Calculated properties

Crystal & Space group & experiment & Functional & Result \\
\hline
cesium sodium bismuth chloride & P-3m1, trigonal & Cs2NaBiCl6 (Fm-3m): optical gap 3.42 eV (UV-vis absorption) & r2SCAN+rVV10 & calculated band gap 4.11 eV \\
double perovskite Ba2ScSbO6 & - & Ba2ScSbO6 (tetragonal): density 6.54 g/cm³ & r²SCAN & ρ 6.42 g cm⁻³; energy above the convex hull of competing phases -138 meV/atom; cohesive energy (E_coh) 5.70 eV per atom \\
TcSi2 & I4/mmm & - & r²SCAN & heat of formation -0.35 eV per atom \\
Bi2Al4O9 & Pbam & - & HSE06 & calculated band gap 4.20 eV \\